Calculated properties

At the PET-OMat-S (machine-learned potential) level, full-Heusler Co2MnGa shows a volume of 11.5 Å³ per atom. According to GFN1-xTB (tight binding), ordered W0.25Mo0.75S2 (Cm, monoclinic) (-2% uniaxial strain along [010]) (remark: doubtful: it relaxed to a cell whose proportions differ from the given one's by over 8%) has a volume of 17.2 Å³ per atom. At the DFT-PBE level, Ag4AsI (I4/mmm, tetragonal) shows a volume of 23.9 Å³ per atom. At the DFT-PBEsol level, Zr2VN3 (Immm, orthorhombic) shows a volume of 10.9 Å³ per atom. According to rev-vdW-DF2, HfZrO4 (P21/c) has a volume of 12.6 Å³ per atom. At the DFT-PBE level, TeSe (P1, triclinic) (P1 order with 33% unlike pairs) shows a volume of 32.2 Å³ per atom. According to DFT-PBEsol, Mn3Fe3Ga2 (C2/m, monoclinic) (+1.6% biaxial strain in the (010) plane) has a volume of 11.6 Å³ per atom. According to DFT (LDA), GeSi3C3Sn (Pm, monoclinic) (at 10 GPa) has a volume of 12.9 Å³ per atom. Experimentally, CsI (Pm-3m) has a volume of 47.62 Å³/atom (diffraction). According to WC, NaCl-type cesium iodide has a volume of 56.3 Å³ per atom. At the DFT-PBEsol level, CsRbSnCl6 (F-43m, cubic) shows a volume of 29.7 Å³ per atom. According to PBEsol+D3(BJ), AgCuAl (I4mm) (at 16 GPa) has a volume of 12.4 Å³ per atom. At the GFN1-xTB (tight binding) level, WZrS4 (I-4) (remark: doubtful: it relaxed to a cell whose proportions differ from the given one's by over 8%) shows a volume of 24.9 Å³ per atom. At the PET-OMat-S (machine-learned potential) level, Fe6CoPt (P4/mmm, tetragonal) shows a volume of 12.3 Å³ per atom. When VO2 (P42/mnm) is measured, the volume is 9.77 Å³/atom (diffraction). At the DFT-PBEsol level, rutile VO2 (P42/mnm) shows a volume of 9.6 Å³ per atom. Experiment gives ScAlO3 (Pnma) at ambient pressure a volume of 9.30 Å³/atom (293 K, diffraction). According to PET-OMAD-S (machine-learned potential), ScAlO3 (R3c) (at 7.5 GPa) has a volume of 9.4 Å³ per atom. According to DFT-PBE, NbAl5 (R-3c, rhombohedral) has a volume of 16.4 Å³ per atom.